Simulation summary

We ran GGA-PBE on rock-salt SrS (Fm-3m) and found that its volume per atom is 27.9 A^3/atom. Experimentally, it has a volume of 27.27 Å³/atom (diffraction).

When GeSi3O8 (Immm) (+0.75% biaxial strain in the (001) plane) is calculated with GGA-PBEsol, the calculated band gap is 3.65 eV.

When SrGaSnH (P3m1, No. 156) (in the unit cell of SrGaGeH) is calculated with HSE06@PBE, the calculated band gap is 0.54 eV.

When ordered CuAl<sub>0.5</sub>Ga<sub>0.5</sub>O<sub>2</sub> (Imm2, No. 44) ((001) plane strained biaxially by -0.5%) is calculated with r²SCAN (remark: doubtful), the hole conductivity effective mass (directional harmonic mean) is 2.160 mₑ.

We ran GW (G0W0@PBE) on B<sub>2</sub>NP (R3m, No. 160) and found that its calculated band gap is 1.24 eV.

We ran MACE-MPA-0 (machine-learned potential) on HfTi<sub>6</sub>C<sub>2</sub>N<sub>5</sub> (R3m, No. 160) and found that its lowest optical phonon frequency at Γ (imaginary shown as negative) is 82.19 1/cm.

When InGa5Sc2N8 (P-42m) (-1% uniaxial strain along [001]) is calculated with GGA-PBEsol, the lattice constant a is 4.645 Å, the c-axis length is 9.270 Å, the density ρ is 5.524 g/cm3, the mean nearest-neighbour distance is 1.987 Å, the shortest bond length from Ga to its first coordination sphere is 1.956 Å and the distance from Ga to its farthest first-shell neighbor is 1.968 Å.

When ScAl3O6 (Pm) (on the lattice of GaAl3O6) is calculated with GGA-PBE, the mean nearest-neighbour distance is 1.863 Å and the average nearest-neighbor distance at the 5-coordinate Sc site is 1.958 Å.

When Mg2ZnPd (Fm-3m) is calculated with GGA-PBE, the volume per atom is 16.8 A^3/atom.

We ran GGA-PBEsol on bismuth thiophosphate (BiPS<sub>4</sub>) (I-4, No. 82) and found that its lowest optical phonon frequency at Γ (imaginary shown as negative) is 42.49 1/cm.

When LiMn2N2F2 (Cm) (-0.5% biaxial strain in the (001) plane) is calculated with PBE+U (remark: not the ground state), the magnetic moment is 1.00 μB per atom.

We ran GGA-PBEsol on rutile iridium oxide ((110) plane strained biaxially by +2%) and found that its DOS near E<sub>F</sub> (about ±0.2 eV) is 0.506 states/eV per atom, its strain energy is 18.21 meV atom⁻¹ and its average in-plane normal stress (+ tensile, − compressive) is 13.50 GPa.

When fcc iron is calculated with revPBE (remark: not the ground state), the largest local spin magnetic moment μ<sub>spin</sub> is 1.358 μ_B. When it is measured, the ordered moment is 0.7 μB (fcc, for Fe, metastable fcc phase).

When ordered Ga<sub>0.5</sub>Al<sub>0.5</sub>As (P3m1, No. 156) is calculated with GFN1-xTB (tight binding), the volume per atom is 22.8 A^3/atom.

When WTeMoO<sub>9</sub> (P3m1, No. 156) is calculated with CHGNet 0.3.0 (machine-learned potential), the volume per atom is 14.2 A^3/atom.

We ran GGA-PBE on LiNbO3 (C2/m) (-0.75% biaxial strain in the (010) plane) (remark: doubtful) and found that its electron band mass is 3.93 mₑ.